{"formula": "tetragonal La2Sc2Sb2P", "sg": "I4/mmm, tetragonal", "xc": "DFT (PBEsol)", "lowest optical-branch frequency at the BZ center (negative for an imaginary mode) [cm-1]": 61.15}
{"formula": "cubic BaIn2O4", "sg": "Fd-3m, cubic", "measured": "BaIn2O4 (monoclinic, P21/c): band gap 2.8 eV (powder, diffuse reflectance)", "xc": "DD-RSH-CAM", "calculated energy gap [eV]": 4.09}
{"formula": "tetragonal Nb6VPt", "sg": "I4/mmm, tetragonal", "case": "neutral vacancy on the Pt sublattice, 32-atom cell", "xc": "DFT (r2SCAN)", "electronic density of states near the Fermi level (within about 0.4 eV) [states/eV per atom]": 1.003}
{"formula": "rhombohedral Cd5ZnTe6", "sg": "R3, rhombohedral", "case": "Sb replacing Te (site 3 of 4), 1 in 12", "xc": "DFT (LDA)", "remark": "doubtful", "calculated widest DOS gap near the Fermi level E_F [eV]": 0.340}
{"formula": "B1 cadmium oxide", "measured": "band gap 0.8 eV (rock-salt, 298 K, indirect)", "xc": "HSE06+D3(BJ)", "calculated energy gap [eV]": 0.89}
{"formula": "Ca2Pt3PdZn4", "sg": "C222", "case": "Cu substituting for Zn (site 2 of 3), 1 in 12", "xc": "DFT (r2SCAN)", "energy of substitution [eV]": 0.66}
{"formula": "HfTaSi", "case": "(100)-oriented film, about 11 Å thick (on the ordered crystal's own axes)", "xc": "BEEF-vdW", "electron work function [eV]": 4.40}
{"formula": "tetragonal InAl2NP2(100) surface", "sg": "I-4m2, tetragonal", "case": "7.5 Å film", "xc": "DFT (r2SCAN)", "CBM depth below vacuum [eV]": 3.98}
{"formula": "LaAuGe", "sg": "P-6m2", "case": "As substituting for Ge, 1 in 12", "xc": "hybrid DFT (HSE06)", "electronic density of states near the Fermi level (within about 0.4 eV) [states/eV per atom]": 0.430}
{"formula": "orthorhombic Sr2NiSi3", "sg": "Pmm2, orthorhombic", "case": "Fe replacing Ni, 1 in 4", "xc": "DFT (r2SCAN)", "unit-cell parameter a [Å]": 3.964, "lattice constant b [Å]": 4.726, "lattice parameter c [Å]": 7.169, "⟨d⟩ from the doped site to its 3 NNs [Å]": 2.343, "ΔV_atom/V_atom [%]": 0.974}
{"formula": "tetragonal Ir2NiO6", "sg": "P4_2/mnm, tetragonal", "xc": "DFT (LDA)", "electronic density of states near the Fermi level (within about 0.4 eV) [states/eV per atom]": 0.630, "spin polarization near E_F [%]": 8.33, "maximum atom-resolved spin moment [Bohr magnetons]": 0.802}
{"formula": "monoclinic CoSeBr", "sg": "C2/m, monoclinic", "case": "two-dimensional (2D) nanosheet, 1 layer", "xc": "rVV10", "E_form [eV/atom]": -0.38}
{"formula": "La2Zn3GaGe4", "sg": "C222", "case": "Sr substituting for La, 1 in 6", "xc": "DFT (r2SCAN)", "electronic density of states near the Fermi level (within about 0.4 eV) [states/eV per atom]": 0.280}
{"formula": "Ga4NP2As", "sg": "Pmm2", "case": "neutral P-on-N antisite, 32-atom cell, from the pure elements", "xc": "mBEEF", "remark": "doubtful: it includes the strain energy of another functional's geometry", "defect formation energy [eV]": -1.09}
{"formula": "hexagonal ordered In1.5Al0.5O3", "sg": "P-6m2, hexagonal", "xc": "hybrid DFT (HSE06)", "unit-cell parameter a [Å]": 3.408, "lattice parameter c [Å]": 12.08, "mass per unit volume [g/cc]": 6.389, "⟨d_NN⟩ [Å]": 2.018, "smallest interatomic separation [Å]": 1.834}
{"formula": "Zr2Al3", "case": "(110)-oriented film, about 9 Å thick ({210} on the underlying cubic axes), with Ga for the outermost Al", "xc": "DFT (PBEsol)", "⟨d_NN⟩ [Å]": 2.800, "separation of the outermost nuclei along the surface normal [Å]": 8.283, "nearest-neighbor distance between a substituted site and the rest of the film [Å]": 2.687}